| Compound | Space group | System | Theory | Remark | Result | experimental value |
|---|---|---|---|---|---|---|
| Fe1 Ru1 | Pm3̄m, #221 | - | r²SCAN+rVV10 | doubtful | longitudinal wave velocity of the polycrystalline aggregate 6.154 km s⁻¹; polycrystalline transverse sound velocity 3.266 km s⁻¹; Θ_D (elastic) 461.9 K | - |
| PbSiP2 | P3m1 | +1.6% biaxial strain in the (0001) plane | HSEsol | - | calculated direct gap E_g,dir 1.382 eV | - |
| C2 Ga1 Mn6 Zn1 | P4/mmm, #123 | - | PBEsol | - | lattice parameter a 3.770 Å; c lattice constant 7.592 Å; density 7.521 g/cm^3; mean nearest-neighbour distance 2.041 Å | - |
| Al1 N8 Sc7 | C2/m, #12 | - | SevenNet-0 (machine-learned potential) | - | V/N 11.1 A^3/atom | - |
| zinc-blende mercury oxide | - | - | SCAN | without LO-TO splitting | highest phonon wavenumber at q = 0 (without LO–TO splitting) 175 cm-1 | - |
| L10 FePt | P4/mmm | +1.5% biaxial strain in the (001) plane | PET-OMat-S (machine-learned potential) | - | strain energy 6.662 meV per atom; mean biaxial stress (tension positive) 5.148 GPa | - |
| B2 FeRh | Pm-3m | -1.5% biaxial strain in the (001) plane | r2SCAN | - | DOS within ~0.2 eV of E_F 0.763 states/eV per atom; Fermi-surface average of v_F 3.340 10⁵ m/s; spin polarization P close to the Fermi level -78.96 %; largest local magnetic moment (spin contribution) 3.364 Bohr magnetons; strain energy 4.818 meV per atom; mean biaxial stress (tension positive) -4.022 GPa | unstrained FeRh (Pm-3m): ordered moment 3.3 μB (for Fe, neutron diffraction) |
| Cr1 K3 O8 V2 | P3̄m1, #164 | - | r2SCAN | - | largest local magnetic moment (spin contribution) 2.790 Bohr magnetons | - |
| Ni6GeSi | P4/mmm | -2% biaxial strain in the (001) plane | PBEsol | doubtful | DOS within ~0.2 eV of E_F 0.441 states/eV per atom | - |
| Ge2 S1 Te1 | Cm, #8 | - | PBE | - | lattice constant b 4.034 Å; c lattice constant 6.893 Å; density 5.103 g/cm^3; mean nearest-neighbour distance 2.598 Å; conventional unit cell angle β 108.6 degrees; shortest Ge nearest-neighbour distance 2.493 Å | - |
| tetragonal strontium hafnium oxide | I4/mcm, #140 | - | PBEsol | - | V/N 13.5 A^3/atom | - |
| 3R-tungsten(IV) selenide | - | external pressure of 3 GPa | LDA (VWN) | - | calculated direct gap E_g,dir 1.756 eV | WSe2 (2H, P63/mmc) at ambient pressure: smallest direct gap 1.73 eV |
| Al6 Co1 Cu4 Ru1 | P2/m, #10 | - | SevenNet-l3i5 (machine-learned potential) | - | ΔH_f -0.28 eV atom⁻¹ | - |
| Ga2 N1 P1 | P4̄m2, #115 | [100] axis strained uniaxially by -1.2% | PBE | without LO-TO splitting | highest phonon wavenumber at q = 0 (without LO–TO splitting) 484 cm-1 | - |
| Ge1 O4 Sn1 | P4̄2₁m, #113 | - | PBEsol | doubtful: it includes the strain energy of another functional's geometry | ΔH_f -1.72 eV atom⁻¹ | - |
| Al1 As6 Ga5 | P3m1, #156 | [11̄00] axis strained uniaxially by -1.6% | PBE | - | hole effective mass (harmonic mean over directions) 0.060 m_0; strain energy 2.028 meV per atom; uniaxial normal stress (compression negative) -1.675 GPa | - |